Calculated properties

CdHg3Se4 (space group P-43m) / DFT-PBE / E_f -0.3 eV atom⁻¹
SbGaSe2Te (space group Cm, No. 8), atomically thin sheet, 1L / r2SCAN+D3(BJ) / average nearest-neighbor distance 2.683 Å / distance between the outermost atomic planes 6.533 Å / lattice parameter along the a axis 3.956 Å / lattice parameter b 6.910 Å
Tl3VSe4 (space group I-43m, No. 217) / DFT-PBEsol / E_f -0.5 eV atom⁻¹
LiFeAs (space group P4/nmm), Ni substituting for Li, 1 in 8 / DFT-PBEsol / energy of substitution 1.0 eV
In2GaSb2As (space group Cm) / PBE+D3(BJ) (remark: doubtful: it includes the strain energy of another functional's geometry) / E_f -0.1 eV atom⁻¹
ordered GaP0.4As0.6(100) surface (space group Imm2, No. 44), film thickness 5.9 Å / DFT (r2SCAN) / surface energy per unit area 0.8 J m⁻²
PdIrCo6 (space group Pmm2, No. 25) / DFT (r2SCAN) / calculated band-gap energy 0.0 eV
CoAg (space group P-6m2), (11-20) surface, 8.1 Å film / DFT-PBE / work function 4.2 eV
BaSn(001) surface (space group Cmcm, No. 63), film thickness 7.1 Å / DFT-PBE / surface energy per unit area 0.5 J m⁻²
ordered Sn0.125Si0.375Ge0.5 (space group P1, No. 1), neutral Li_{i} center, relative to the pure elements, supercell of 32 atoms / TPSS (remark: doubtful: it includes the strain energy of another functional's geometry) / defect formation energy 0.1 eV
ordered CdSe0.5Te0.5(11-20) surface (space group P3m1, No. 156), film thickness 4.5 Å / DFT-PBE / CBM depth below vacuum 3.6 eV
AlB2-type MgB2, neutral V_{B} center, 24-atom simulation cell / DFT-PBE / density of states within about 0.4 eV of the Fermi energy 0.193 states/eV per atom
KFeSe2 (space group C2, No. 5), neutral V_{K} center, relative to the pure elements, supercell of 32 atoms / SevenNet-l3i5 (machine-learned potential) / defect formation energy 2.2 eV
TiPN3 (space group Amm2, No. 38), C_{N} center (next to 1 P), 1 out of 18 / DFT-PBE / energy of substitution 3.4 eV
B19 WIr(001) surface, film thickness 19.4 Å / DFT-PBE / work function 5.1 eV
PtNiAg2Al6 (space group Cm, No. 8) / SevenNet-0 (machine-learned potential) / E_f -0.4 eV atom⁻¹
LuInScAlO6 (space group R3, No. 146), neutral In_{Al} center, relative to the pure elements, supercell of 40 atoms / PET-OMat-S+D3(BJ) (machine-learned potential) / defect formation energy 3.9 eV
ordered Si0.5Ge0.5 (space group P1, No. 1), neutral V_{Si} center (site 3 of 4), Ge-rich limit, 32-atom supercell / DFT (r2SCAN) (remark: doubtful: it includes the strain energy of another functional's geometry) / defect formation energy 2.8 eV
ordered PtGe0.5Si0.5 (space group P21/m, No. 11) / SevenNet-0 (machine-learned potential) / bulk modulus K 120 GPa
Mg3La (space group Fm-3m, No. 225), Ca_{La} center, 1 out of 8 / DFT-PBEsol / lattice parameter along the a axis 7.426 Å / mean distance between the dopant and its 8 nearest neighbours 3.176 Å / ΔV_atom/V_atom -0.011 %
Ba2ZrSnO6 (space group Fm-3m), Nb substituting for Sn, 1 in 4 / DFT (r2SCAN) / lattice parameter along the a axis 8.329 Å / mean distance between the dopant and its 6 nearest neighbours 2.051 Å / ΔV_atom/V_atom -0.100 %
WMoPt3Al7 (space group P312, No. 149) / DFT (LDA) (remark: doubtful: it includes the strain energy of another functional's geometry) / E_f -0.4 eV atom⁻¹
CdZn2S2Se(11-20) surface (space group P3m1, No. 156), film thickness 3.9 Å / DFT (r2SCAN) / CBM depth below vacuum 3.4 eV
MoSe2 (space group P21/m, No. 11), atomically thin sheet, 1L / rev-vdW-DF2 / calculated band-gap energy 0.0 eV; vs experiment: MoSe2 (2H monolayer, P63/mmc): optical gap = 1.65 eV (monolayer, 5 K, photoluminescence)